First-principles data

At the r²SCAN+rVV10 level, Sc4CoPd2Zn [R-3m] shows a cell volume per atom of 17.1 Å³/atom.
At the hybrid DFT (HSE06) level, double perovskite Cs₂NaYbCl₆ (-1.2% equibiaxial strain in (001)) shows a cell volume per atom of 30.5 Å³/atom.
At the hybrid DFT (HSE06) level, the platinum lead silicide Pt₂PbSi₂ [P6₃/mmc] shows a cell volume per atom of 18.4 Å³/atom.
According to DFT (r2SCAN), InGa3Al2As2Sb4 [P1] (P1 order with 50% unlike pairs) has a cell volume per atom of 27.9 Å³/atom.
According to SevenNet-0 (machine-learned potential), monoclinic Ga₂Se₃ (ε_[010] = +1%, uniaxial) has a cell volume per atom of 26.2 Å³/atom. Experimentally, unstrained Ga2Se3 (Cc) has a volume of 24.56 Å³/atom (diffraction).
At the BEEF-vdW level, Ti7Te [Fm-3m] (at 9 GPa) shows a cell volume per atom of 16.3 Å³/atom.
At the DFT (r2SCAN) level, Mg₆Zr₃Sc₅ intermetallic [Amm2] (Amm2 atomic arrangement with 50% mixed pairs) shows a cell volume per atom of 23.4 Å³/atom.
At the MACE-MPA-0 (machine-learned potential) level, the silver mercury fluoride Ag₃Hg₂F₇ [I4/mmm] (under 16 GPa) shows a cell volume per atom of 14.0 Å³/atom.